Compound	Symmetry	experiment	Functional	Result
Rb3K3Se4S2	P-62m	-	r2SCAN+rVV10	magnitude of CQ(K) 0.163 MHz; highest K NQR frequency 0.087 MHz; Se-site Vzz 62.0 ×10²¹ V/m²; ηQ(Se) 0.00; S-site Vzz 28.5 ×10²¹ V/m²; ηQ(S) 0.00
monoclinic BaCuZn₄	#12	-	r2SCAN	absorption cross section per particle volume (C_abs/V) for a small sphere immersed in water, 400 to 700 nm 16 μm²/μm³; absorption cross section per particle volume (C_abs/V) for a small sphere immersed in water, 700 to 1350 nm 4.1 μm²/μm³
monoclinic Zr₈Co₂Pd	#12	-	r2SCAN	E_f -0.17 eV/atom
antiperovskite Sr₃SbN	-	optical gap = 1.15 eV (at an unstated temperature, by diffuse reflectance, on a powder)	GW (G₀W₀@r2SCAN)	computed energy band gap 1.17 eV
Er2CoSi2	C2/m	-	r2SCAN	ε1 at 633 nm 3.6; imaginary permittivity ε″ at 633 nm 16
Mn2IBrCl2	R3m	-	r2SCAN+U+rVV10	me* 1.80 m₀
orthorhombic Cu₈GaGe₂	#71	-	r2SCAN	E_f 0.02 eV/atom
ClO2	Pbca	-	r2SCAN+rVV10	Cl-site Vzz 26.3 ×10²¹ V/m²; ηQ(Cl) 0.82; magnitude of CQ(Cl) 52.0 MHz; highest Cl NQR frequency 28.7 MHz
tetragonal CaMg₆VO₈	#123	-	r2SCAN+U	bulk modulus B 158 GPa
HfZrMnCo	P4mm	-	r2SCAN	Co-site Vzz -1.09 ×10²¹ V/m²; ηQ(Co) 0.00; magnitude of CQ(Co) 11.1 MHz; highest Co NQR frequency 2.37 MHz
rhombohedral RbRhF₆	#148	-	HSE06	computed energy band gap 2.05 eV
Ni3AsSe	Pmc21	-	r2SCAN	average Ni Bader charge 0.21 e; average As Bader charge -0.20 e; average Se Bader charge -0.43 e